First-principles data

Q: What does hybrid DFT (HSE06) give for KUO3 (Pm-3m)?
A: The net spin moment is 0.20 μ_B/atom.

Q: What does PBEsol+DMFT give for CuS (C2/m)?
A: The maximum dynamically screened moment of a d shell in the paramagnetic state is 0.023 μB, the instantaneous d-shell moment (maximum over sites) is 0.546 μB and the quasiparticle mass enhancement 1/Z is 1.021.

Task: estimate the ωB97X result for BiAu3Na2RbSb (R3m).
Answer: theoretical Eg (direct) 4.329 eV

Task: estimate the DFT (PBEsol) result for Cd2K2STeSe (Cm).
Answer: heat of formation -0.81 eV/atom

Q: What does DFT (r2SCAN) give for VSc2AsO8 (I-4) (+2% uniaxial strain along [001])?
A: The energy difference ΔE with respect to the unstrained lattice is 2.115 meV atom⁻¹ and the uniaxial stress (tension positive) is 3.495 GPa.

Q: What does hybrid DFT (HSE06) give for Mo4WTa5 (P4/mmm)?
A: The softest optical mode frequency at q = 0 (negative if unstable) is 31.66 cm^-1.

Task: estimate the DFT (r2SCAN) result for SnPb4Se3Te2 (R3m) (+0.75% biaxial strain in the (11-20) plane) (remark: doubtful: the cells may differ in a second way, such as a distortion that only some of them made, so their differences needn't come from the stated change).
Answer: energy difference ΔE with respect to the unstrained lattice -0.868 meV atom⁻¹ and direction-averaged in-plane stress σip (positive for tension) 0.219 GPa

Q: What does DFT (PBEsol) give for BaSrCo4O8 (P-31m) (remark: not the ground state; doubtful)?
A: The mean atomic volume is 13.6 Å^3/atom.

Task: estimate the HSE06+D3 result for Si2H4O2SSe (Pc) (at 2 GPa).
Answer: theoretical electronic band gap 4.40 eV

Q: What does v2-sregTM give for Fe2OTeCl2 (Pmmn) (at 1 GPa)?
A: The average DOS within approximately ±0.4 eV of the Fermi level is 0.521 states/eV per atom, the spin polarization around the Fermi energy is -17.65 % and the largest atomic spin magnetic moment is 3.454 μB.

Q: What does B3LYP give for AlBrF (P-1)?
A: The theoretical Eg (direct) is 4.773 eV.

Q: What does MACE-MPA-0 (machine-learned potential) give for NbTaAg6S8 (P-4m2)?
A: The softest optical mode frequency at q = 0 (negative if unstable) is 20.48 cm^-1.

Q: What does HSE06+D3(BJ) give for Ti2Pt3S3Se7 (P3m1) (at 1 GPa)?
A: The average DOS within approximately ±0.4 eV of the Fermi level is 0.123 states/eV per atom.

Q: What does GLLB-SC give for HgBeGe2P4 (Aem2)?
A: The theoretical electronic band gap is 1.03 eV.

Q: What does PET-OMat-S (machine-learned potential) give for Ba4Sr3MgGe4 (Pm)?
A: The heat of formation is -0.50 eV/atom.

Q: What does DFT (PBEsol) give for RbYIn2Br6 (R3) (-1.6% biaxial strain in the (10-10) plane)?
A: The theoretical electronic band gap is 2.85 eV.

Q: What does DFT (r2SCAN) give for Hg2MgSSe2 (P3m1)?
A: The average DOS within approximately ±0.2 eV of the Fermi level is 0.343 states/eV per atom.

Q: What does hybrid DFT (HSE06) give for TiGa4O8 (C2/m) (at 6 GPa)?
A: The theoretical electronic band gap is 4.40 eV.

Q: What does OFR2 give for D1a Ni4W?
A: The mean atomic volume is 11.3 Å^3/atom.
Experiment gives it a volume of 11.67 Å³/atom (diffraction).

Q: What does DFT (PBEsol) give for Zr3TiO8 (I-42m) (+0.8% biaxial strain in the (001) plane)?
A: The energy difference ΔE with respect to the unstrained lattice is 1.975 meV atom⁻¹ and the direction-averaged in-plane stress σip (positive for tension) is 3.949 GPa.

Q: What does hybrid DFT (HSE06) give for AlInPt6 (P4/mmm) (remark: doubtful: it includes the strain energy of another functional's geometry)?
A: The heat of formation is -0.69 eV/atom.

Task: estimate the DFT (PBEsol) result for TlAuSc2 (P4/mmm).
Answer: heat of formation -0.60 eV/atom

Q: What does DFT (PBEsol) give for A-type Eu2O3 (P-3m1)?
A: The average DOS within approximately ±0.2 eV of the Fermi level is 1.747 states/eV per atom, the spin polarization around the Fermi energy is 100 % and the largest atomic spin magnetic moment is 6.046 μB.

Q: What does MACE-MPA-0 (machine-learned potential) give for LaLi2KBr6 (R3)?
A: The incompressibility is 14 GPa.